Computed values

Calculations on AgAuZnGeSe4 [I-4] with N12-SX yield a theoretical band gap of 0.6 eV.
Calculations on K2VBr3F [Immm] with HSE (remark: not the ground state) yield a magnetic moment per atom of 0.4 Bohr magnetons per atom.
With PBEsol+DMFT, we obtain for ScTi5 [P-62m] (on the lattice of ScHf5) a theoretical band gap of 0.0 eV.
With r²SCAN, we obtain for GaAl2N3 [Immm] (under biaxial strain of -1.5% in the (010) plane) a unit-cell edge length a of 2.856 Å, a b-axis length of 4.158 Å, a length of lattice vector c of 8.575 Å, a crystallographic density D_x of 5.404 g cm⁻³, an average nearest-neighbor distance ⟨d_NN⟩ of 2.003 Å and a shortest center-to-vertex distance in the Ga coordination polyhedron of 2.057 Å.
With PET-OMAD-S (machine-learned potential), we obtain for TiNbAu [P-3m1] a volume per atom of 17 Å^3/atom.
With MS2, we obtain for Pb2SnF8 [C2/m] (remark: doubtful: it includes the strain energy of another functional's geometry) a heat of formation of -2.5 eV/atom.
With PET-OMat-S (machine-learned potential), we obtain for Ti4IrZn3 [P4/mmm] (remark: without LO-TO splitting) a highest phonon wavenumber at q = 0 (without LO–TO splitting) of 298 cm-1.
With r²SCAN, we obtain for TaNi2B4 [Immm] a softest optical mode frequency at q = 0 (negative if unstable) of 135.4 cm-1.
Calculations on scheelite-type yttrium orthovanadate (-1% uniaxial deformation along [001]) with r²SCAN yield a softest optical mode frequency at q = 0 (negative if unstable) of 153.9 cm-1, a mean electronic dielectric constant ε_∞ of 4.617, a long-wavelength refractive index n_∞ averaged over polarisation directions of 2.149 and a refractive index difference n_e − n_o of -0.094. In experiments on unstrained YVO4 (I41/amd), the size of the birefringence is 0.2268 (single crystal, at 589 nm, positive uniaxial). In experiments on unstrained YVO4 (tetragonal, I41/amd), the refractive index is 2.1 (single crystal, average index).
Calculations on NiCuAs [P4/nmm] (cell parameters taken from NiZnAs) with r²SCAN yield a DOS within ~0.2 eV of E_F of 0.701 states/eV per atom, a direction-averaged ω_p of 5.475 eV, a Drude ħω_p (ab-plane component) of 5.705 eV, a ħω_p,c of 4.984 eV, a mean ρ_0 × λ over crystal directions of 8.491 10⁻¹⁶ Ω m² and a product of resistivity and electron mean free path in the ab plane of 8.168 10⁻¹⁶ Ω m².
With PET-OMat-S (machine-learned potential), we obtain for TiSiCSn [R3m] (remark: doubtful: the cell is unstable against strain in DFT) a second-order elastic constant C11 of 104.3 GPa, a second-order elastic constant C12 of 56.51 GPa, a second-order elastic constant C13 of 59.67 GPa, a second-order elastic constant C33 of 242.2 GPa and a second-order elastic constant C44 of -79.91 GPa.
Calculations on Al3P2As [P3m1] (+2.25% biaxial strain in the (0001) plane) with r²SCAN yield a volume per atom of 22 Å^3/atom.
With SCAN+rVV10, we obtain for GaAlP2 [R3m] a volume per atom of 20 Å^3/atom.
With r²SCAN, we obtain for AuAlS2 [P63/mmc] a softest optical mode frequency at q = 0 (negative if unstable) of 34.93 cm-1, a mean electronic dielectric constant ε_∞ of 7.019, a long-wavelength refractive index n_∞ averaged over polarisation directions of 2.649 and a refractive index difference n_e − n_o of 0.363.
Calculations on Pb4MgS3Se2 [I4mm] with HSE yield a volume per atom of 26 Å^3/atom.
With SCAN, we obtain for Ca2RuN2 [I4/mmm] a heat of formation of -0.7 eV/atom.
Calculations on NiAs-type magnesium telluride (under biaxial strain of +1% in the (0001) plane) with evGW0@r2SCAN yield a theoretical lowest direct bandgap of 3.106 eV. Experiment gives unstrained MgTe (F-43m) a band gap of 3.6 eV.
With WC, we obtain for Mg2Zn2STe3 [Pm] a theoretical lowest direct bandgap of 0.531 eV.
Calculations on In3Al2P5 [I-4m2] (under biaxial strain of -2% in the (001) plane) with GGA-PBEsol yield a strain energy of 6.156 meV atom⁻¹ and an average in-plane normal stress (+ tensile, − compressive) of -2.162 GPa.
With EV93, we obtain for Cd5Sn3Se8 [R-3m] a DOS within ~0.4 eV of E_F of 0.143 states/eV per atom.
With HSE, we obtain for MgCdZn2S3Se [Cm] a theoretical band gap of 2.8 eV.
Calculations on zinc-blende beryllia (under biaxial strain of +2% in the (110) plane) with PBEsol on HSE06 bands+SOC yield an orientation-averaged electron mobility at 300 K of 698.2 cm²/Vs, an average in-plane electron mobility at 300 K (strain plane) of 715.5 cm²/Vs and an electron mobility μ_⊥ (perpendicular to the strained plane, T = 300 K) of 663.5 cm²/Vs.
Calculations on Ba2MgS3 [P-3m1] (cell parameters taken from Sr2MgS3) with DFT-LDA yield a theoretical lowest direct bandgap of 1.931 eV.
With HSE, we obtain for Ge2SiC [Pmm2] (ε_biax = +3% in the (001) plane, all other strains zero) a theoretical band gap of 0.0 eV.